Computed values

r2SCAN0 gives Sr2CaBr6 in C2/m (-1.5% uniaxial strain along [001]) a theoretical E_g (direct) of 6.495 eV.
r²SCAN predicts that 15R-ZnS in R3m (-1.5% uniaxial strain along [0001]) has a cell volume per atom of 19.4 Å3/atom. Experimentally, unstrained ZnS (15-layer polytype, R3m) has a volume of 19.85 Å³/atom (diffraction).
HSE gives orthorhombic ordered In0.5Ga0.5As in Imma, No. 74 a theoretical electronic band gap of 0.00 eV. As measured, In0.5Ga0.5As (alloy, F-43m) has a band gap of 0.72 eV (polycrystal, 300 K, direct, n = 5e16 to 2.5e18 cm-3, photoconductivity).
PET-OMat-S (machine-learned potential) predicts that tetragonal SnAg2Ca3 in P4/mmm, No. 123 (remark: without LO-TO splitting) has a highest phonon wavenumber at q = 0 (without LO–TO splitting) of 172 cm⁻¹.
DD-RSH-CAM predicts that tetragonal ordered Ba0.5Sr0.5Ca2PAs in I4mm, No. 107 has a theoretical E_g (direct) of 2.691 eV.
GGA-PBEsol gives monoclinic W5Te8 in C2/m, No. 12 (+1.5% [001] uniaxial strain) a density of states N(E) averaged over approximately E_F ± 0.4 eV of 0.579 states/eV per atom, a strain energy per atom of 2.077 meV atom⁻¹ and an applied uniaxial stress (σ > 0 for tension) of 1.834 GPa.
PET-OMAD-S (machine-learned potential) predicts that rhombohedral ordered In0.8Ga0.2As0.8Sb0.2 in R3m, No. 160 has a Hill shear modulus of 26.06 GPa, a modulus of elasticity (Hill average) of 67.10 GPa, an elastic tensor component C11 of 93.26 GPa, an elastic tensor component C12 of 34.79 GPa, an elastic tensor component C13 of 29.21 GPa and an elastic tensor component C33 of 100.2 GPa.
rev-vdW-DF2 gives monoclinic HfS3 in P21/m, No. 11 (+1.5% [100] uniaxial strain) a hole effective mass (harmonic mean over directions) of 0.647 m_0, a strain energy per atom of 1.401 meV atom⁻¹ and an applied uniaxial stress (σ > 0 for tension) of 1.565 GPa.
SevenNet-0 (machine-learned potential) gives cubic Pd4RuTa in F-43m, No. 216 (with the lattice vectors of TaRuNi4) a Hill shear modulus of 66.04 GPa, a modulus of elasticity (Hill average) of 191.3 GPa, an elastic tensor component C11 of 746.5 GPa, an elastic tensor component C12 of 551.9 GPa, an elastic tensor component C44 of 50.71 GPa and a Voigt-Reuss-Hill Poisson ratio ν_VRH of 0.448.
GGA-PBEsol predicts that rhombohedral CuGaS2 in R-3m, No. 166 has a heat of formation of -0.41 eV per atom.
PBEsol+SOC predicts that tetragonal AuVTi2 in P4/mmm, No. 123 (remark: doubtful: it includes the strain energy of another functional's geometry) has an energy relative to the P42/mmc phase of 48.47 meV atom⁻¹.
HSE03+SOC gives tetragonal Al8Ru2Ni3Rh3 in P4/mmm, No. 123 (P4/mmm ordered phase, 50% dissimilar pairs) a density of states N(E) averaged over approximately E_F ± 0.4 eV of 0.264 states/eV per atom.
PBEsol+D3(BJ) predicts that tetragonal PbAl8 in I4/mmm, No. 139 has a cell volume per atom of 17.3 Å3/atom.
rev-vdW-DF2 gives rhombohedral Tl2O in R-3m, No. 166 a theoretical E_g (direct) of 0.532 eV.
HSE predicts that trigonal Ti3Nb2S2Se8 in P3m1, No. 156 has a density of states N(E) averaged over approximately E_F ± 0.4 eV of 0.311 states/eV per atom.
GGA-PBEsol gives orthorhombic ordered NbMo0.5W0.5PtAl5 in Fmm2, No. 42 (pressurized to 10 GPa) a cell volume per atom of 14.3 Å3/atom.
HSE06+D3 gives C16H12Te2 in P21 a cell volume per atom of 12.1 Å3/atom.
MACE-MPA-0 (machine-learned potential) gives triclinic NbZnLaBaO6 in P1, No. 1 an incompressibility of 118 GPa.
LDA gives C9H8ClNO3 in P-1 (at 6 GPa) (remark: doubtful) a hole effective mass (harmonic mean over directions) of 3.837 m_0.
SOGGA11-X predicts that cubic YbNaCs2Cl6 in Fm-3m, No. 225 (remark: 4f levels left out) has a theoretical electronic band gap of 8.41 eV. In the lab, YbNaCs2Cl6 (Fm-3m) shows an optical gap of 4.12 eV (nanostructure, UV-vis absorption).
optB86b-vdW predicts that triclinic C14H4S12 in P-1, No. 2 (under biaxial strain of +2.4% in the (010) plane) has a theoretical E_g (direct) of 1.156 eV.
LDA gives YInCl6 in C2/m (remark: doubtful: it includes the strain energy of another functional's geometry) an energy relative to the ordered C2 structure of -5.089 meV atom⁻¹.
HSE gives orthorhombic Cu2PbO3 in Pmmn, No. 59 (remark: doubtful: it includes the strain energy of another functional's geometry) a heat of formation of -0.57 eV per atom.
HSE06+D3 gives tetragonal XeF2 in I4/mmm, No. 139 (pressurized to 2 GPa) a theoretical E_g (direct) of 4.395 eV.